DFT results

| compound | symmetry | case | method | remark | result | lab value |
|---|---|---|---|---|---|---|
| ScVW | Imma, No. 74 | - | GGA-PBE | doubtful | average DOS within approximately ±0.2 eV of the Fermi level 1.729 states/eV per atom | - |
| TiSnSSe3 | - | 2D sheet, uniaxial Δa/a0 = +3%, with a the shortest lattice vector | WC+SOC | - | average DOS within approximately ±0.2 eV of the Fermi level 0.264 states/eV per atom | - |
| WP2 | Cmc21 | +3.6% shear strain between [010] and [001] | optB88-vdW | - | average DOS within approximately ±0.2 eV of the Fermi level 0.181 states/eV per atom | - |
| Co4PtGe | P-6m2 | - | GGA-PBEsol | - | average DOS within approximately ±0.2 eV of the Fermi level 1.178 states/eV per atom; spin polarization near EF -53.10 %; maximum atom-resolved spin moment 1.632 μ_B | - |
| Ga3Al2P3Bi2 | R3m, No. 160 | - | GGA-PBEsol | - | average DOS within approximately ±0.2 eV of the Fermi level 0.139 states/eV per atom | - |
| NbRuB | P-62m, No. 189 | lattice parameters set to NbFeB values | LDA | - | average DOS within approximately ±0.2 eV of the Fermi level 0.564 states/eV per atom | - |
| half-Heusler LuPtBi | F-43m, No. 216 | - | GGA-PBE | - | average DOS within approximately ±0.2 eV of the Fermi level 0.088 states/eV per atom | - |
| Co (cobalt metal) | Fd-3m, No. 227 | - | r²SCAN | - | average DOS within approximately ±0.2 eV of the Fermi level 0.797 states/eV per atom; spin polarization near EF -70.70 %; Hill shear modulus 89.48 GPa; polycrystalline Young's modulus (Hill) 233.6 GPa; maximum atom-resolved spin moment 1.959 μ_B; structural energy difference ΔE relative to the hcp phase 158.4 meV atom⁻¹ | Co (P63/mmc): shear modulus = 80 GPa (298 K), Young's modulus = 206.84 GPa (tension); Co (phase not stated): ordered moment = 1.71 μB (for Co, spin moment, 3d plus 4s, neutron diffraction) |
| MnFeSi | P63/mmc, No. 194 | lattice parameters set to MnFeGe values | GGA-PBEsol | - | average DOS within approximately ±0.2 eV of the Fermi level 0.743 states/eV per atom; spin polarization near EF -8.74 %; maximum atom-resolved spin moment 2.181 μ_B | - |
| Mo3Ni | Pm-3m, No. 221 | lattice parameters set to Fe3Ni values | GGA-PBE | doubtful | average DOS within approximately ±0.2 eV of the Fermi level 0.536 states/eV per atom | - |
| HfTiTe4 | P-3m1, No. 164 | - | GGA-PBE | - | average DOS within approximately ±0.2 eV of the Fermi level 0.393 states/eV per atom | - |
| L10 iron platinum | - | - | GGA-PBEsol | - | average DOS within approximately ±0.2 eV of the Fermi level 0.678 states/eV per atom; mean Fermi speed 5.008 10⁵ m/s; spin polarization near EF -42.70 %; maximum atom-resolved spin moment 3.006 μ_B | ordered moment = 2.8 μB (for Fe, by neutron diffraction, on a bulk sample) |